Calculated properties

GGA-PBEsol predicts that MnS₂ (space group Pnma) (remark: not the ground state) has a mean atomic volume of 15.9 A^3/atom. When MnS2 (Pa-3) is measured, the volume is 18.76 Å³/atom (diffraction).
rigid-ion Morse (force field) predicts that α-quartz GeO₂ has a mean atomic volume of 16.6 A^3/atom. In the lab, GeO2 (P3121) shows a volume of 13.53 Å³/atom (diffraction).